At the DFT (PBEsol) level, a neutral Al vacancy (12-fold site) in CoAl6Si2 (P31m) (27-atom cell) shows a density of states within about 0.4 eV of the Fermi energy of 0.329 states/eV per atom.
At the HISS level, the α-sodium alanate (101) surface (9.0 Å film) shows a valence band maximum below the vacuum level of 6.89 eV.
At the hybrid DFT (HSE06) level, Rh_Ru in Ba3LaRu2O9 (P63/mmc, #194) (1 in 4) (remark: doubtful: the cells may be in different spin or electronic states, so their differences needn't come from the stated change) shows a calculated largest eigenvalue gap in the neighborhood of the Fermi level of 0.631 eV, a total magnetization of the cell of 7 μB and a max. atomic spin moment m_s of 1.980 μB.
According to hybrid DFT (HSE06), the NbRu5Al4 (110) surface (P4/mmm, #123) (6.4 Å film) (remark: doubtful: it includes the strain energy of another functional's geometry) has a surface energy of 2.59 J m⁻².
At the HISS level, the titanium dioxide-II (110) surface (3.5 Å film) shows a valence band maximum below the vacuum level of 9.44 eV. Experiment gives TiO2 (P42/mnm) an ionisation energy of 8 eV ((110) face).
According to r2SCAN+D3(BJ), As_Se in beryllium selenide (P-3m1, #164) (1 in 18) (remark: doubtful: the moment doesn't fit the electron count, so bands are partly filled on this k-mesh) has a total magnetization of the cell of 0.778 μB and a max. atomic spin moment m_s of 0.147 μB.
At the vdW-DF2 level, neutral Va_Bi in Mg2GaBiO6 (R3, #146) (40-atom cell) shows a total magnetization of the cell of 5 μB and a max. atomic spin moment m_s of 0.743 μB.
According to hybrid DFT (HSE06), neutral Va_Ta in TaFeCo4 (F-43m, #216) (24-atom cell) has a density of states within about 0.4 eV of the Fermi energy of 0.455 states/eV per atom, a spin polarization P close to the Fermi level of -38.25 %, a total magnetization of the cell of 39.74 μB and a max. atomic spin moment m_s of 3.318 μB.
According to DFT (r2SCAN), Ta2Ni3Zn (P63/mmc, #194) has a density of states within about 0.4 eV of the Fermi energy of 1.027 states/eV per atom.
At the r2SCAN+D3(BJ) level, TaPtSe2Te2 (Pm, #6) (remark: doubtful: the average over energy may be far from the value at the Fermi level itself, and can even change the other way) shows a density of states within about 0.2 eV of the Fermi energy of 0.514 states/eV per atom.
At the HISS level, the Mg2CdZnSe4 (010) surface (Cm, #8) (6.3 Å film) shows a calculated VBM–CBM gap of 3.63 eV.
According to vdW-DF-cx, the (110) surface of CaAuBi (F-43m) (19.4 Å film) has a calculated VBM–CBM gap of 0.00 eV.
According to DFT (r2SCAN), a (10-10) film of Au5Al (about 13 Å thick ({11-20} on the underlying hexagonal axes), with Ag for the outermost Au) has an E_vac − E_F of 4.27 eV.
According to hybrid DFT (HSE06), the Cs2MgCl4 (100) surface (I4/mmm, #139) (5.1 Å film) has a calculated VBM–CBM gap of 5.59 eV.
According to r2SCAN+SOC, TiVAl2 (I4/mmm, #139) has a density of states within about 0.2 eV of the Fermi energy of 0.610 states/eV per atom.
At the r2SCAN+D3(BJ) level, neutral Va_Zr in ZrSHCl (R3m, #160) (28-atom cell) (remark: doubtful) shows a total magnetization of the cell of 0.222 μB and a max. atomic spin moment m_s of 0.030 μB.